Computed values

Crystal	Space group	System	Functional	Remark	Highest phonon wavenumber at q = 0 (without LO–TO splitting) [1/cm]	lab value
monoclinic HfIr6Sc4Ti	C2/m, No. 12	+0.5% (100) biaxial strain	DFT-PBEsol	without LO-TO splitting	293	-
tetragonal Al8CoTi2	P4/mmm, No. 123	-	MACE-MPA-0 (machine-learned potential)	without LO-TO splitting	368	-
monoclinic Bi3Ga2In3P2	C2, No. 5	-	PET-MAD-S 1.6 (machine-learned potential)	without LO-TO splitting	320	-
Ga2AsBi	R3m	-	DFT-r2SCAN	without LO-TO splitting	243	-
TiMo2	Cmmm	on the lattice of TiNb2	DFT-r2SCAN	without LO-TO splitting	216	-
trigonal Cl6GeRbSc	P312, No. 149	-0.75% (10-10) biaxial strain	DFT-r2SCAN	without LO-TO splitting	306	-
monoclinic PdSe2	P2_1/c, No. 14	pressurized to 2 GPa	PET-OMat-S (machine-learned potential)	without LO-TO splitting	212	PdSe2 (orthorhombic puckered pentagonal layered, Pbca) at ambient pressure: highest zone-centre phonon = 271.5 cm⁻¹ (300 K, Raman)
tetragonal ordered Sc0.5Al0.5N	P4/mmm, No. 123	+1.6% (001) biaxial strain	N12	without LO-TO splitting	640	-
trigonal ordered AlP0.5Sb0.5	P3m1, No. 156	ε_biax = +3% in the (0001) plane, all other strains zero	PET-OMAD-S (machine-learned potential)	without LO-TO splitting	382	-
orthorhombic CdPb2S3	Immm, No. 71	+3% (001) biaxial strain	DFT-r2SCAN	without LO-TO splitting	230	-
tetragonal AuV	P4/nmm, No. 129	pressurized to 16 GPa	MACE-MPA-0 (machine-learned potential)	doubtful: it relaxed to a cell whose proportions differ from the given one's by over 8%; without LO-TO splitting	217	-
trigonal GeSc2	P-3m1, No. 164	-	optPBE-vdW	without LO-TO splitting	220	-
Zn2Cd4SeTe5	P3m1	-	CHGNet 0.3.0 (machine-learned potential)	without LO-TO splitting	151	-
trigonal ordered PbSi0.5Ge1.5	P3m1, No. 156	-	HSE03	without LO-TO splitting	320	-
CdHgZn2S4	I-4	-	DFT-HSE06	without LO-TO splitting	312	-
trigonal AsGaIn5P5	P3m1, No. 156	-1% (11-20) biaxial strain	PET-OMat-S (machine-learned potential)	without LO-TO splitting	346	-